Calculated properties

Compound, Symmetry, Case, experiment, Method, Remark, Result
barium cobalt nickel arsenide (BaCoNiAs2), No. 119, -, -, r2SCAN meta-GGA, -, net spin moment 0.4 μ_B/atom
CaLaS2F, No. 129, -, -, PET-MAD-S 1.6 (machine-learned potential), without LO-TO splitting, top zone-centre optical mode 400 cm-1
beryllium zinc sulfide (BeZn4S5), No. 119, under biaxial strain of +2.4% in the (001) plane, -, HSE06 hybrid DFT, -, softest optical mode frequency at q = 0 (negative if unstable) 73.99 cm-1
Cs2TeO4, I4/mmm, on the lattice of Rb2TeO4, -, DFT (PBEsol), -, softest optical mode frequency at q = 0 (negative if unstable) 92.05 cm-1; mean high-frequency relative permittivity 4.435; directionally averaged long-wavelength refractive index 2.106; linear birefringence (e-ray index minus o-ray index) -0.095
In2AlBAs4, No. 38, at the lattice parameters of In2AlBP4, -, r2SCAN meta-GGA, doubtful: the result may have an error that comes from the set-up or the analysis, average As-site bond length (first coordination sphere) 2.268 Å
ZrTiMoCu, F-43m, -, -, DFT-LDA, -, atomic volume 16 Å³ per atom
Al2SeS, P2/m, -, -, HSE06+D3, -, average bond length from Al to its 4 closest atoms 2.423 Å
beryllium telluride (BeTe), No. 129, -, -, PBEsol+D3, -, atomic volume 22 Å³ per atom
barium strontium silver phosphide (BaSrAg2P2), No. 164, -, -, DFT (PBEsol), -, polycrystalline shear modulus in the Voigt-Reuss-Hill approximation 37.88 GPa; VRH Young's modulus 94.26 GPa; c11 135.2 GPa; c12 42.76 GPa; c13 35.15 GPa; c33 78.09 GPa
copper zinc silicon sulfide (Cu2ZnSiS4), No. 31, -, "smallest direct gap = 3.48 eV (wurtz-stannite, single crystal, E parallel to c, extrapolated to 0 K, piezoreflectance)", DD-RSH-CAM, -, "calculated direct gap Eg,dir 3.302 eV"
strontium aluminum nitride (SrAlN), No. 129, -, -, WC, doubtful: it includes the strain energy of another functional's geometry, formation energy from the elements -0.7 eV/atom
MnCo5Pt2, I4/mmm, -, -, r2SCAN meta-GGA, -, atomic volume 13 Å³ per atom
Ti-V-Ni-Zn compound TiV3NiZn, No. 139, -, -, SevenNet-l3i5 (machine-learned potential), doubtful: the cell and its end members may not have kept one structure, formation energy referenced to the P4/mmm phases of Ti4NiZn and V4NiZn 18.02 meV per atom
Ca2Ga4Se3S5, No. 6, -, -, HSE06 hybrid DFT, doubtful: it includes the strain energy of another functional's geometry, formation energy referenced to the Cccm phases of CaGa2S4 and CaGa2Se4 6.170 meV per atom
Hg3ZnS3Te, No. 160, -, -, r2SCAN meta-GGA, -, calculated band-gap energy 0.2 eV
tritin tetroxide (Sn3O4), No. 14, -, "Sn3O4 (monoclinic, P21/c): highest zone-centre phonon = 700 cm⁻¹ (film, 295 K, Raman)", rVV10, without LO-TO splitting, top zone-centre optical mode 654 cm-1
GaAl3InBAs6, No. 8, -, -, r²SCAN+D3(BJ), -, effective mass of electrons 0.15 mₑ
LaSO3Cl, No. 11, -, -, DFT-LDA, doubtful, hole effective mass mh* harmonically averaged over directions 5.596 mₑ
GaAl3As3Sb, P3m1, +1.2% biaxial strain in the (0001) plane, -, GFN1-xTB (tight binding), without LO-TO splitting, top zone-centre optical mode 385 cm-1
Cr-Mo-Ru compound CrMo3Ru2, No. 166, under biaxial strain of -2.4% in the (11-20) plane, -, DFT (PBEsol), without LO-TO splitting, top zone-centre optical mode 418 cm-1
Sc4SSe3Te2, No. 160, at the lattice parameters of In4SSe3Te2, -, HISS, -, calculated band-gap energy 1.8 eV
MgSiP2O8, C2/m, -, -, r2SCAN meta-GGA, without LO-TO splitting, top zone-centre optical mode 1258 cm-1
Ta-Ni-Ir compound Ta4NiIr7, No. 12, under biaxial strain of +2% in the (001) plane, -, DFT (PBEsol), -, softest optical mode frequency at q = 0 (negative if unstable) 60.26 cm-1
magnesium silver tin telluride (MgAg2SnTe4), No. 82, under uniaxial strain of -2.4% in the [100] direction, -, HSE06 hybrid DFT, -, "calculated direct gap Eg,dir 1.147 eV; energy relative to the unstrained structure 1.417 meV per atom; uniaxial tensile stress (negative in compression) -0.540 GPa"
indium gallium oxide (InGaO3), No. 36, -, InGaO3 (P63/mmc): volume = 11.42 Å³/atom (diffraction), rVV10, -, atomic volume 13 Å³ per atom
Ta-Pt-Ga compound TaPtGa, No. 216, -, -, DFT-LDA, -, atomic volume 18 Å³ per atom
barium molybdate (BaMoO4), No. 63, -, "BaMoO4 (I41/a): volume = 16.67 Å³/atom (298 K, diffraction)", PET-OMat-S (machine-learned potential), -, atomic volume 20 Å³ per atom
CdSbSe3, No. 148, -, -, MACE-MPA-0+D3(BJ) (machine-learned potential), -, bulk elastic modulus 29 GPa
Mo-Mn-Fe-Al compound MoMnFeAl, No. 99, -, -, r2SCAN meta-GGA, -, atomic volume 12 Å³ per atom
Mo-Ru-Ni compound Mo2RuNi, No. 123, -, -, BEEF-vdW, -, atomic volume 14 Å³ per atom
RuRh4Al5, P4/mmm, -, -, MS0, -, atomic volume 13 Å³ per atom
CN, No. 58, under biaxial strain of +0.5% in the (010) plane, -, r2SCAN meta-GGA, -, maximum distance from N to its first-shell neighbors 1.484 Å; (010) out-of-plane strain -0.260 %